Computed values

Within HSE06@PBE, GeBiSbTe4 in R3m (remark: doubtful: the step to a band edge, which was taken from another method's bands, may not hold here) is found to have a calculated maximum bandgap in the neighbourhood of the Fermi energy of 0.246 eV and a calculated energy gap between occupied and unoccupied states of 0.246 eV. Experiment gives GeBiSbTe4 (trigonal, R-3m) a band gap of 0.2 eV.
InAlO3 in P63/mmc was studied in HSE06@PBE, where its calculated maximum bandgap in the neighbourhood of the Fermi energy equals 4.013 eV and its calculated energy gap between occupied and unoccupied states equals 4.013 eV.
A neutral selenium antisite on the zinc site (Se_Zn) in ZnMgSe2 in P3m1 (biaxially strained by -0.8% in the (0001) plane, cell of 36 atoms) was studied in PBE, where its calculated maximum bandgap in the neighbourhood of the Fermi energy equals 1.157 eV and its calculated energy gap between occupied and unoccupied states equals 1.157 eV.
Vanadium at the molybdenum position in a sheet of MoWS4 (in-plane strain εxx = εyy = +2%, 25% V) was studied in vdW-DF2 (remark: doubtful: the k-mesh, or the interpolation on it, may be too coarse), where its calculated maximum bandgap in the neighbourhood of the Fermi energy equals 0.912 eV.
A neutral Al-on-Ga antisite in LuGaAl2O6 in R3 (40-atom cell) was studied in PBE+D3(BJ), where its calculated maximum bandgap in the neighbourhood of the Fermi energy equals 4.392 eV and its calculated energy gap between occupied and unoccupied states equals 4.392 eV.
Within r2SCAN, lead at the aluminum position (Pb_Al) (site 1 of 4) in Al4P3Sb in P1 (1 in every 16 substituted) is found to have a calculated maximum bandgap in the neighbourhood of the Fermi energy of 0.599 eV and a calculated energy gap between occupied and unoccupied states of 0.000 eV.
ZrHfS2Se2 in P-3m1 was studied in HSEsol, where its calculated maximum bandgap in the neighbourhood of the Fermi energy equals 0.771 eV and its calculated energy gap between occupied and unoccupied states equals 0.771 eV.
Neutral fluorine at an interstitial site (F_i) in germanium nitride (Ge3N4) in I-43d (calculated in a cell of 28 atoms) was studied in PBEsol (remark: doubtful), where its calculated maximum bandgap in the neighbourhood of the Fermi energy equals 1.654 eV.
A neutral O vacancy (site 1 of 3) in Al2O3 in R3m (35-atom cell) was studied in PBEsol, where its calculated maximum bandgap in the neighbourhood of the Fermi energy equals 3.293 eV and its calculated energy gap between occupied and unoccupied states equals 3.293 eV. In the lab, undoped Al2O3 (phase not stated) shows a band gap of 9.0 eV.
Within HSE03, gallium(II) sulfide (GaS) in R-3m (at a (0001) biaxial strain of +2.4%) is found to have a calculated maximum bandgap in the neighbourhood of the Fermi energy of 1.550 eV and a calculated energy gap between occupied and unoccupied states of 1.550 eV. In experiments on GaS (3-layer polytype, R-3m), the band gap is 2.55 eV (film, room-temperature photoluminescence).
Within HSE06, a neutral tin vacancy (V_Sn) (site 2 of 2) in GeSn3Si2N8 in C2 (calculated in a cell of 28 atoms) (remark: doubtful) is found to have a calculated maximum bandgap in the neighbourhood of the Fermi energy of 0.822 eV.
Within optB88-vdW, phosphorus at the silicon position (P_Si) (site 4 of 4) in SiGe in Pm (1 in every 16 substituted) is found to have a calculated maximum bandgap in the neighbourhood of the Fermi energy of 0.253 eV and a calculated energy gap between occupied and unoccupied states of 0.000 eV. Experimentally, Si0.5Ge0.5 (alloy, amorphous) has an optical gap of 1.43 eV (film, hydrogenated a-Si,Ge:H, about 50 at.% Ge, magnetron sputtered, Tauc plot).
Within HSE06, neutral lithium at an interstitial site (Li_i) in Ti3ZrO8 in P1 (calculated in a cell of 24 atoms) is found to have a calculated maximum bandgap in the neighbourhood of the Fermi energy of 3.031 eV, a calculated energy gap between occupied and unoccupied states of 0.525 eV, a net magnetic moment of the simulation cell (spin only) of 1 μ_B and a largest on-site spin moment of 0.718 μ_B.
Within HSE06+D3(BJ), antimony at the sulfur position (Sb_S) in Cd2STe in P3m1 (with 16.7% antimony and +3% equibiaxial strain parallel to (0001) in the ordered crystal's frame) is found to have a calculated maximum bandgap in the neighbourhood of the Fermi energy of 0.942 eV and a calculated energy gap between occupied and unoccupied states of 0.000 eV.
Within GFN1-xTB (tight binding), MoW3S7Se in P3m1 is found to have a calculated maximum bandgap in the neighbourhood of the Fermi energy of 1.056 eV and a calculated energy gap between occupied and unoccupied states of 1.056 eV.
Within PBE0@PBE, a neutral gallium antisite on the boron site (Ga_B) in AlGa3B2P6 in Cm (calculated in a cell of 36 atoms) is found to have a calculated maximum bandgap in the neighbourhood of the Fermi energy of 2.265 eV and a calculated energy gap between occupied and unoccupied states of 2.265 eV.